With hybrid DFT (HSE06), we obtain for CaFe$_2$O$_4$ in P2$_1$, #4 a maximum local moment m$_{max}$ of 3.72 μB, a saturation magnetic polarisation J$_s$ of 0.00 T and a min(E$_{non}$-FM) − E$_{FM}$ of -277 meV per magnetic atom. In the lab, CaFe2O4 (Pnma) shows an ordered moment of 4 μB (for Fe, 4.2 K). Calculations on MgFeCu2 in R3m with DFT (r2SCAN) (remark: the magnetic order is undecided) yield a maximum local moment m$_{max}$ of 2.78 μB, a saturation magnetic polarisation J$_s$ of 0.00 T, an absolute value of the spin polarization at E$_F$ of 0.00 % and a min(E$_{non}$-FM) − E$_{FM}$ of -1 meV per magnetic atom. Calculations on Co2B in Cmcm with DFT (r2SCAN) (remark: the magnetic order is undecided) yield a maximum local moment m$_{max}$ of 1.85 μB, a saturation magnetic polarisation J$_s$ of 1.17 T, an absolute value of the spin polarization at E$_F$ of 47 % and a min(E$_{non}$-FM) − E$_{FM}$ of 3 meV per magnetic atom. Experiment gives Co2B (Al2Cu type, I4/mcm) a saturation moment per atom of 0.507 μB (bulk magnetic measurements). Experiment gives Co2B (I4/mcm) an ordered moment of 0.764 μB (for Co, saturation magnetization). Calculations on Ni$_3$Ir$_7$ in C2/m, #12 with DFT (r2SCAN) yield a maximum local moment m$_{max}$ of 0.84 μB, a saturation magnetic polarisation J$_s$ of 0.43 T, an absolute value of the spin polarization at E$_F$ of 10 % and a min(E$_{non}$-FM) − E$_{FM}$ of 25 meV per magnetic atom. Calculations on TiNbSn2 in P6/mmm with DFT (r2SCAN) (remark: the magnetic order is undecided) yield a maximum local moment m$_{max}$ of 0.77 μB, a saturation magnetic polarisation J$_s$ of 0.12 T, an absolute value of the spin polarization at E$_F$ of 11 % and a min(E$_{non}$-FM) − E$_{FM}$ of 0.0 meV per magnetic atom. Calculations on Co$_3$Ga in P4/mmm, #123 with DFT (r2SCAN) yield a maximum local moment m$_{max}$ of 2.15 μB, a saturation magnetic polarisation J$_s$ of 1.25 T, an absolute value of the spin polarization at E$_F$ of 31 % and a min(E$_{non}$-FM) − E$_{FM}$ of 95 meV per magnetic atom. Calculations on MgFeMo$_2$O$_8$ in P2, #3 with r²SCAN+U yield a maximum local moment m$_{max}$ of 3.41 μB, a saturation magnetic polarisation J$_s$ of 0.00 T and a min(E$_{non}$-FM) − E$_{FM}$ of -3 meV per magnetic atom. Calculations on MnSc2Se4 in Fd-3m with r²SCAN+rVV10 yield a maximum local moment m$_{max}$ of 4.28 μB, a saturation magnetic polarisation J$_s$ of 0.00 T and a min(E$_{non}$-FM) − E$_{FM}$ of -5.7 meV per magnetic atom. Measurements on MnSc2Se4 (Fd-3m) find an ordered moment of 3.57 μB (for Mn, 1.25 K, neutron powder diffraction) and a saturation moment per atom of 0.6786 μB (single crystal, in a saturating field, 0.5 K, pulsed-field magnetization to 23 T). Calculations on Sr$_2$MgIn$_2$N$_4$ in P2$_1$/m, #11 with DFT (r2SCAN) yield a maximum local moment m$_{max}$ of 0.26 μB, a saturation magnetic polarisation J$_s$ of 0.00 T and an absolute value of the spin polarization at E$_F$ of 0.00 %. With DFT (r2SCAN), we obtain for ScW in P4/nmm, #129 (remark: the magnetic order is undecided) a maximum local moment m$_{max}$ of 0.61 μB, a saturation magnetic polarisation J$_s$ of 0.24 T, an absolute value of the spin polarization at E$_F$ of 28 % and a min(E$_{non}$-FM) − E$_{FM}$ of 0.0 meV per magnetic atom. With r²SCANh, we obtain for CaYAl2Ta4O12 in Pmmm a maximum local moment m$_{max}$ of 0.12 μB and a saturation magnetic polarisation J$_s$ of 0.01 T. Calculations on NiBSb2 in P-4m2 with r²SCAN+rVV10 (remark: the magnetic order is undecided) yield a maximum local moment m$_{max}$ of 0.43 μB, a saturation magnetic polarisation J$_s$ of 0.01 T, an absolute value of the spin polarization at E$_F$ of 0.00 % and a min(E$_{non}$-FM) − E$_{FM}$ of 0.0 meV per magnetic atom. With r²SCAN+rVV10, we obtain for Cr2GeTe3 in P-6m2 a maximum local moment m$_{max}$ of 3.75 μB, a saturation magnetic polarisation J$_s$ of 0.63 T, an absolute value of the spin polarization at E$_F$ of 81 % and a min(E$_{non}$-FM) − E$_{FM}$ of 5 meV per magnetic atom. Calculations on AgCu2SbO4 in P-1 with r²SCAN+rVV10 (remark: the magnetic order is undecided) yield a maximum local moment m$_{max}$ of 0.64 μB, a saturation magnetic polarisation J$_s$ of 0.10 T, an absolute value of the spin polarization at E$_F$ of 60 % and a min(E$_{non}$-FM) − E$_{FM}$ of 0.0 meV per magnetic atom. With DFT (r2SCAN), we obtain for Sr2Cu2IrO5 in P2/m (remark: the magnetic order is undecided) a maximum local moment m$_{max}$ of 0.26 μB, a saturation magnetic polarisation J$_s$ of 0.08 T, an absolute value of the spin polarization at E$_F$ of 100 % and a min(E$_{non}$-FM) − E$_{FM}$ of 1 meV per magnetic atom. With DFT (r2SCAN), we obtain for Ti$_2$VCN$_2$ in I4/mmm, #139 a maximum local moment m$_{max}$ of 0.67 μB, a saturation magnetic polarisation J$_s$ of 0.00 T, an absolute value of the spin polarization at E$_F$ of 0.00 % and a min(E$_{non}$-FM) − E$_{FM}$ of -26 meV per magnetic atom. With DFT (r2SCAN), we obtain for Mn3WN4 in Pmn21 a maximum local moment m$_{max}$ of 3.74 μB, a saturation magnetic polarisation J$_s$ of 0.00 T and a min(E$_{non}$-FM) − E$_{FM}$ of -276 meV per magnetic atom. With r²SCAN+U, we obtain for Ni$_2$P$_2$O$_7$ in P-31m, #162 a maximum local moment m$_{max}$ of 1.73 μB, a saturation magnetic polarisation J$_s$ of 0.00 T and a min(E$_{non}$-FM) − E$_{FM}$ of -8 meV per magnetic atom. Calculations on EuTa$_2$S$_6$ in P2$_1$/c, #14 with DFT (r2SCAN) (remark: the magnetic order is undecided) yield a maximum local moment m$_{max}$ of 6.71 μB, a saturation magnetic polarisation J$_s$ of 0.00 T, an absolute value of the spin polarization at E$_F$ of 0.00 % and a min(E$_{non}$-FM) − E$_{FM}$ of -3 meV per magnetic atom. With DFT (r2SCAN), we obtain for Hf$_6$N$_5$ in P6$_3$/mcm, #193 (remark: the magnetic order is undecided) a maximum local moment m$_{max}$ of 0.02 μB, a saturation magnetic polarisation J$_s$ of 0.03 T and an absolute value of the spin polarization at E$_F$ of 16 %. With DFT (r2SCAN), we obtain for Y$_2$TiN$_2$ in P2$_1$/m, #11 a maximum local moment m$_{max}$ of 0.15 μB, a saturation magnetic polarisation J$_s$ of 0.00 T and an absolute value of the spin polarization at E$_F$ of 0.00 %. Calculations on Ni$_4$RhTaO$_8$ in Immm, #71 with r²SCAN+U yield a maximum local moment m$_{max}$ of 1.68 μB, a saturation magnetic polarisation J$_s$ of 0.00 T and a min(E$_{non}$-FM) − E$_{FM}$ of -88 meV per magnetic atom. Calculations on NiSeO3 in Pnma with r²SCAN+U yield a maximum local moment m$_{max}$ of 1.71 μB, a saturation magnetic polarisation J$_s$ of 0.00 T and a min(E$_{non}$-FM) − E$_{FM}$ of -19 meV per magnetic atom. Experimentally, it has an ordered moment of 2.11 μB (perovskite, for Ni, 2.3 K, neutron powder diffraction). Calculations on ScNi$_2$Al$_2$Si in P6/mmm, #191 with DFT (r2SCAN) (remark: the magnetic order is undecided) yield a maximum local moment m$_{max}$ of 0.09 μB, a saturation magnetic polarisation J$_s$ of 0.02 T and an absolute value of the spin polarization at E$_F$ of 2 %.